Simulation summary

[PET-MAD-S 1.6 (machine-learned potential)] orthorhombic Li2AgF3 [Immm, no. 71] (remark: without LO-TO splitting): top optical phonon = 430 cm⁻¹
[DFT (LDA)] orthorhombic MgSnPAs [I212121, no. 24] (remark: doubtful: it includes the strain energy of another functional's geometry): energy of formation = -0.3 eV per atom
[r²SCAN+D4] zinc-blende strontia [F-43m, no. 216]: theoretical band gap = 2.9 eV [measured: SrO (rocksalt, Fm-3m): band gap 6.1 eV (powder, O K-edge XES and XAS)]
[optPBE-vdW] hexagonal HfAuAl [P63/mmc, no. 194]: volume = 18 Å³ per atom